AsI3 [R-3] (-0.8% uniaxial strain along [1-100]) was studied in r²SCAN+D3(BJ), where its effective mass of electrons equals 0.69 m_0.
Ti2Mg3O7 [Cmc21] (+2.4% biaxial strain in the (001) plane) was studied in mBJ, where its effective mass of electrons equals 1.59 m_0.
1T-MoTe2 [P-3m1] was studied in WC (remark: doubtful: it includes the strain energy of another functional's geometry), where its structural energy difference relative to the P21/m form equals 168.2 meV atom⁻¹.
W8SiCN6 [Fmm2] (-3% uniaxial strain along [100], other dimensions held) was studied in GGA-PBEsol, where its mean nearest-neighbour distance equals 2.172 Å, its smallest first-neighbour distance of carbon equals 2.239 Å and its largest C–ligand distance in the first coordination shell equals 2.358 Å.
Within GGA-PBEsol, Cs2GeCl6 [Fm-3m] (-2.25% biaxial strain in the (001) plane) is found to have a lowest zone-center optical phonon frequency (negative if imaginary) of 49.45 cm^-1, a mean electronic dielectric constant ε∞ of 3.066 and an orientationally averaged refractive index in the long-wavelength limit of 1.751. Experiment gives unstrained Cs2GeCl6 (I1_1, Fm-3m) a refractive index of 1.68 (at 589 nm).
Within HSE, ordered HfS0.5Se1.5 [P3m1] (+2.4% uniaxial strain along [11-20], other dimensions held) is found to have a calculated lowest direct band-gap energy E_dir of 1.870 eV. As measured, unstrained HfS0.5Se1.5 (alloy, P-3m1) has a band gap of 1.35 eV (300 K, optical absorption edge).
ordered Sc0.6Ga0.4N [R-3m] was studied in GGA-PBE, where its effective mass of electrons equals 0.45 m_0.
ordered W0.5Mo0.5SSe [Pm] was studied in PBE+D3(BJ), where its lowest zone-center optical phonon frequency (negative if imaginary) equals 123.1 cm^-1, its mean electronic dielectric constant ε∞ equals 13.27 and its orientationally averaged refractive index in the long-wavelength limit equals 3.643.
spinel Hf3N4 was studied in GGA-PBE, where its volume per atom equals 13.5 Å^3/atom. In the lab, Hf3N4 (I-43d) shows a volume of 10.75 Å³/atom (diffraction).
LiBaTeF [P4/nmm] (-0.8% biaxial strain in the (110) plane) was studied in GGA-PBEsol, where its E(ε) − E(0) equals 0.649 meV atom⁻¹ and its average in-plane stress (tensile positive) equals -0.524 GPa.
Within SevenNet-0 (machine-learned potential), Ti3PbBa2O9 [P4/mmm] is found to have a ΔHf of -2.86 eV atom⁻¹.
Within PET-MAD-S 1.6 (machine-learned potential), Nb4ZrC2N3 [R3m] (-1.6% biaxial strain in the (0001) plane) is found to have an E(ε) − E(0) of 6.187 meV atom⁻¹ and an average in-plane stress (tensile positive) of -5.033 GPa.
Al2CuCo [Fm-3m] was studied in GGA-PBEsol, where its density of electronic states g(E) within roughly 0.2 eV on either side of the Fermi level equals 0.532 states/eV per atom and its Fermi-surface average of vF equals 5.431 10⁵ m/s.
ordered In0.5Ga0.5Te [I222] was studied in LDA, where its volume per atom equals 27.3 Å^3/atom.
SnBaO2 [Cmc21] was studied in LDA, where its hole effective mass (harmonic mean over directions) equals 0.665 m_0.
Within GGA-PBE, MoNbZrN3 [P21/m] (+1% uniaxial strain along [001]) is found to have a density of electronic states g(E) within roughly 0.4 eV on either side of the Fermi level of 0.216 states/eV per atom.
TaCo [Pm-3m] was studied in GGA-PBEsol (remark: not the ground state), where its Fermi-surface average of vF equals 2.625 10⁵ m/s, its spin polarisation of the electronic states near the Fermi level equals -4.56 % and its maximum local spin moment equals 1.340 μB.
WZ InP was studied in r²SCAN, where its calculated bandgap energy equals 1.11 eV. Experiment gives InP (P63mc) a band gap of 1.42 eV (nanostructure, 300 K, photoluminescence).
Within SevenNet-0+D3(BJ) (machine-learned potential), ordered TiNCl0.5Br0.5 [Pmm2] (remark: without LO-TO splitting) is found to have a highest optical phonon frequency at Γ of 535 cm^-1.
Within r²SCAN, Cr3ZnFe8O16 [P-4m2] is found to have a net magnetic moment μ of 1.00 μB/atom.
Within revPBE, epsilon-TiH2 [I4/mmm] (+1% biaxial strain in the (110) plane) is found to have a calculated bandgap energy of 0.00 eV. Experiment gives unstrained TiH2 (Fm-3m) a band gap of 0 eV (metallic, no gap).
Ti2LaNaO6 [I-42m] (+2.4% biaxial strain in the (001) plane, other dimensions held) was studied in GGA-PBEsol, where its calculated lowest direct band-gap energy E_dir equals 1.952 eV.
ordered ReS0.75Se0.5Te0.75 [P3m1] was studied in PBE+D3(BJ), where its density of electronic states g(E) within roughly 0.4 eV on either side of the Fermi level equals 0.753 states/eV per atom, its spin polarisation of the electronic states near the Fermi level equals 9.79 % and its maximum local spin moment equals 0.410 μB.
Within GGA-PBEsol, NiPdCoFe [Pmmm] (remark: without LO-TO splitting) is found to have a highest optical phonon frequency at Γ of 265 cm^-1.
Within LDA, ordered Zr0.5Ti0.5Si [Pmc21] (+2.4% biaxial strain in the (001) plane) is found to have a density of electronic states g(E) within roughly 0.2 eV on either side of the Fermi level of 0.310 states/eV per atom.
3R-MoSSe [R3m] (+1% uniaxial strain along [11-20]) was studied in r²SCAN (remark: doubtful), where its effective mass of electrons equals 0.61 m_0.
HgAs2O6 [P-31m] (+2.25% biaxial strain in the (0001) plane) was studied in PET-OMat-S (machine-learned potential), where its E(ε) − E(0) equals 12.59 meV atom⁻¹ and its average in-plane stress (tensile positive) equals 7.233 GPa.
Sn2Si [Imm2] was studied in PET-OMAD-S (machine-learned potential), where its volume per atom equals 29.3 Å^3/atom.
Li4MnCo3O8 [R-3m] was studied in r²SCAN (remark: doubtful), where its density of electronic states g(E) within roughly 0.4 eV on either side of the Fermi level equals 0.322 states/eV per atom and its spin polarisation of the electronic states near the Fermi level equals -38.08 %.
ordered Na0.5Li0.5S [P3m1] (-0.75% biaxial strain in the (0001) plane) was studied in PET-OMat-S (machine-learned potential), where its E(ε) − E(0) equals 0.594 meV atom⁻¹ and its average in-plane stress (tensile positive) equals -0.661 GPa.
Within GGA-PBE, InSc4Y2N7 [R3m] is found to have an effective mass of electrons of 0.32 m_0.
Within PET-MAD-S 1.6 (machine-learned potential), ordered Hf0.4Ti0.6N [R-3m] (+1% biaxial strain in the (0001) plane) is found to have an E(ε) − E(0) of 2.696 meV atom⁻¹ and an average in-plane stress (tensile positive) of 4.079 GPa.